DFT results

r2SCAN gives CsKCa6Ge2As2 (P2/m) a bulk modulus of 20 GPa.
r2SCAN+rVV10 gives Nd11As12Se11 (Pm) (remark: 4f levels left out) a theoretical band gap of 0.00 eV.
r2SCAN gives Y2Mg7(01-11) surface (R3m, #160) a surface energy of 0.82 J/m2.
r2SCAN+rVV10 gives Tb2NBr3 (C2/m, #12) a mean surface energy of the equilibrium shape of 0.23 J/m², a share of the equilibrium shape on its main form of face of 49 %, a flatness of the equilibrium shape of 2.02, an elongation of the equilibrium shape of 1.6, a sphericity of the equilibrium shape of 0.77 and a formation energy of a 5 nm particle of -2.083 eV per atom.
r2SCAN gives delta-Pd2Al3 (P-3m1) a shear modulus of 74 GPa and a Young's modulus of 189 GPa.
r2SCAN gives Pd5Bi2 (I-42d, #122) a volume of 19.6 Å³/atom.
r2SCAN+rVV10 predicts that NaTlCd2Te4 (I-42m, #121) has a volume of 36.7 Å³/atom.
r2SCAN predicts that TaPd3 (Pmmn, #59) has a theoretical band gap of 0.00 eV.
a Pourbaix diagram (r2SCAN, with tabulated energies of ions and oxides) gives LaHo3(OH)12 (P-6, #174) (pH: 7) a driving force to decompose in water at pH 7 and 1.23 V of 0.03 eV per atom, a share of its atoms other than O and H that dissolve or leave as gas at pH 7 and 1.23 V of 100 % and a volume of the solids with oxygen that it turns into at pH 7 and 1.23 V, over its own of 0.0.
r2SCAN+rVV10 gives Ba2Zr6BCl17 (I4/m, #87) a theoretical band gap of 1.26 eV.
r2SCAN+rVV10 gives Li9Ba2Cu19 (P-3m1, #164) a formation energy of 0.02 eV/atom.
r2SCAN gives ZrNb2C2 (Fddd, #70) a density of 7.18 g/cm³, an energy above competing phases of 53 meV/atom, a cohesive energy of 7.46 eV/atom and a states at Fermi level of 0.53 per eV per atom.
r2SCAN gives KLaMgTeO6 (R3, #146) a net magnetic moment of 0.00 μB/atom.
r2SCAN+rVV10 gives HgAl2O4 (Fd-3m, #227) a density of 7.04 g/cm³, an energy above competing phases of 102 meV/atom and a cohesive energy of 5.24 eV/atom.
r2SCAN predicts that Rb3La2V3O12 (C2/c, #15) has a bulk modulus of 44 GPa.
HSE06 predicts that RbNaSn2O2F6 (Pnma) has a net magnetic moment of 0.00 μB/atom.